{"compound": "SnGe6Si", "space_group": "P3m1", "system": "+3% uniaxial strain along [0001], other dimensions held", "method": "DFT (PBEsol)", "average nearest-neighbor distance ⟨d_NN⟩ [Å]": 2.496, "smallest first-neighbour distance of germanium [Å]": 2.473, "largest Ge–ligand distance in the first coordination shell [Å]": 2.587}
{"compound": "soda ash", "space_group": "No. 12", "system": "biaxially strained by +1.2% in the (001) plane", "observed": "unstrained Na2CO3 (C2/m): volume 11.56 Å³/atom (295 K, diffraction)", "method": "MACE-MPA-0 (machine-learned potential)", "volume per atom [Å³/atom]": 12.4}
{"compound": "niccolite (nickel monoarsenide)", "system": "biaxially strained by -2.4% in the (0001) plane", "method": "DFT (r2SCAN)", "remark": "without LO-TO splitting", "top zone-centre optical mode [cm⁻¹]": 261}
{"compound": "LuHf2TaO8", "space_group": "No. 82", "method": "MACE-MPA-0 (machine-learned potential)", "elastic stiffness coefficient c11 [GPa]": 361.2, "elastic stiffness coefficient c12 [GPa]": 107.9, "elastic stiffness coefficient c13 [GPa]": 86.00, "elastic stiffness coefficient c33 [GPa]": 310.3, "elastic stiffness coefficient c44 [GPa]": 21.91}
{"compound": "GaAl3O6", "space_group": "No. 146", "system": "+4.5% shear deformation between [11-20] and [1-100]", "method": "DFT (PBEsol)", "hole conductivity effective mass (directional harmonic mean) [m₀]": 1.570, "strain-induced change in total energy [meV per atom]": 7.910, "shear stress [GPa]": 6.351}
{"compound": "In2SbBi", "space_group": "No. 11", "system": "biaxially strained by +2.4% in the (001) plane", "method": "DFT (PBEsol)", "volume per atom [Å³/atom]": 29.0}
{"compound": "barium iron tantalate", "space_group": "No. 123", "method": "MACE-MPA-0 (machine-learned potential)", "remark": "not the ground state", "volume per atom [Å³/atom]": 13.9}
{"compound": "VPtTe4", "space_group": "No. 10", "system": "+1.5% [001] uniaxial strain", "method": "DFT-LDA", "density of states within about 0.2 eV of the Fermi energy [states/eV per atom]": 0.642, "spin polarisation of the electronic states near the Fermi level [%]": 52.07, "largest local spin magnetic moment μ_spin [μ_B]": 1.613}